Within r2SCAN+D4, BaSiP2O8 in C2/m, #12 (at 6 gigapascals) (remark: without LO-TO splitting) is found to have a highest zone-center phonon frequency of 1236 cm-1. VNi in Cmmm, #65 was studied in r²SCAN (remark: without LO-TO splitting), where its highest zone-center phonon frequency equals 298 cm-1. Li2Ga in Cmcm, #63 (+2% strain along the [010] axis, no transverse cell relaxation) was studied in r²SCAN (remark: without LO-TO splitting), where its highest zone-center phonon frequency equals 411 cm-1. Within HSE, Sc3SbTe2 in Immm, #71 (remark: without LO-TO splitting) is found to have a highest zone-center phonon frequency of 229 cm-1. LaLuSbTe in R3m, #160 was studied in HSE (remark: without LO-TO splitting), where its highest zone-center phonon frequency equals 155 cm-1. Within r²SCAN, PtNi5 in Cmmm, #65 (in the CoNi5 lattice) (remark: without LO-TO splitting) is found to have a highest zone-center phonon frequency of 326 cm-1. Ni3Sn in P63/mmc, #194 was studied in r²SCAN (remark: without LO-TO splitting), where its highest zone-center phonon frequency equals 270 cm-1. Within GGA-PBEsol, PbZn4S4Te in R3m, #160 (remark: without LO-TO splitting) is found to have a highest zone-center phonon frequency of 337 cm-1. Within SevenNet-0 (machine-learned potential), Cs4Sn3PbSb4 in P3m1, #156 (biaxially strained by -0.8% in the (10-10) plane) (remark: without LO-TO splitting) is found to have a highest zone-center phonon frequency of 130 cm-1. Within r²SCAN, Hf2Ge in I4/mcm, #140 (remark: without LO-TO splitting) is found to have a highest zone-center phonon frequency of 248 cm-1. Within PET-OMAD-S (machine-learned potential), ScAgTe2 in P-421m, #113 (remark: without LO-TO splitting) is found to have a highest zone-center phonon frequency of 205 cm-1. Within GGA-PBEsol, In4AlAs2P3 in Imm2 (remark: without LO-TO splitting) is found to have a highest zone-center phonon frequency of 383 cm-1. Within HSEsol, LiGaSeS in I212121, #24 ((001)-plane biaxial strain: +1.5%, cell clamped out of plane) (remark: without LO-TO splitting) is found to have a highest zone-center phonon frequency of 348 cm-1. LiMgSb in P63mc was studied in GGA-PBEsol (remark: without LO-TO splitting), where its highest zone-center phonon frequency equals 272 cm-1. Ag10InSn in C2/m, #12 ((001)-plane biaxial strain: +3%, cell clamped out of plane) was studied in GGA-PBEsol (remark: without LO-TO splitting), where its highest zone-center phonon frequency equals 144 cm-1. Within N12, AgCdIrH6 in F-43m, #216 (in the NaCdIrH6 lattice) (remark: without LO-TO splitting) is found to have a highest zone-center phonon frequency of 2066 cm-1. Within r²SCAN, K3ScCl6 in R-3, #148 (+2.4% strain along the [0001] axis, no transverse cell relaxation) (remark: without LO-TO splitting) is found to have a highest zone-center phonon frequency of 281 cm-1. Within GGA-PBEsol, Pb2GeSiO8 in C2/m, #12 (in the Sn2GeSiO8 lattice) (remark: doubtful: a control may not isolate what it is meant to, or may not be quite as described; without LO-TO splitting) is found to have a highest zone-center phonon frequency of 812 cm-1. Ge6SiO8 in F-43m, #216 (in the Sn6SiO8 lattice) was studied in MACE-MPA-0 (machine-learned potential) (remark: without LO-TO splitting), where its highest zone-center phonon frequency equals 710 cm-1. Within r²SCAN, MgYIr2Ga2 in P-3m1, #164 (remark: without LO-TO splitting) is found to have a highest zone-center phonon frequency of 305 cm-1. NbTaS3Te in P3m1, #156 was studied in HSE06+D3(BJ) (remark: without LO-TO splitting), where its highest zone-center phonon frequency equals 405 cm-1. Within GGA-PBEsol, Mg3Zn3S2Te3Se in Cm, #8 (remark: without LO-TO splitting) is found to have a highest zone-center phonon frequency of 327 cm-1. Mn2CoSn in F-43m (-2.4% uniaxial strain along [111]) was studied in GGA-PBEsol (remark: doubtful; without LO-TO splitting), where its highest zone-center phonon frequency equals 265 cm-1. Ba2CuO2F2 in I4/mmm, #139 was studied in r²SCAN (remark: without LO-TO splitting), where its highest zone-center phonon frequency equals 530 cm-1. Within HSE, GaAl2BSb4 in Pm, #6 (remark: without LO-TO splitting) is found to have a highest zone-center phonon frequency of 536 cm-1. Ba2ZrTiN4 in P4mm, #99 ((001)-plane biaxial strain: +2.4%, cell clamped out of plane) was studied in HSE (remark: without LO-TO splitting), where its highest zone-center phonon frequency equals 806 cm-1. RbNa2TaSe4 in I-42m (at 8 GPa) was studied in GGA-PBEsol (remark: without LO-TO splitting), where its highest zone-center phonon frequency equals 294 cm-1. Cd2Zn3Se3Te2 in R3m, #160 was studied in Stillinger-Weber (force field) (remark: without LO-TO splitting), where its highest zone-center phonon frequency equals 312 cm-1. Within MACE-MPA-0+D3(BJ) (machine-learned potential), Cs3Au2I in Immm, #71 (remark: without LO-TO splitting) is found to have a highest zone-center phonon frequency of 95 cm-1. Within GGA-PBEsol, CuAl4InO8 in R3m (remark: without LO-TO splitting) is found to have a highest zone-center phonon frequency of 728 cm-1. ordered Si0.5Ge0.5 in P63mc, #186 was studied in PBE0-1/3 (remark: without LO-TO splitting), where its highest zone-center phonon frequency equals 432 cm-1. When Si0.5Ge0.5 (diamond-type random alloy, Fd-3m) is measured, the highest zone-centre phonon is 490 cm⁻¹ (film, 300 K, Raman scattering). Within r²SCAN, silver aluminate in P3m1, #156 (remark: without LO-TO splitting) is found to have a highest zone-center phonon frequency of 681 cm-1. In experiments on AgAlO2 (3-layer polytype, R-3m), the highest zone-centre phonon is 711 cm⁻¹ (powder, Raman).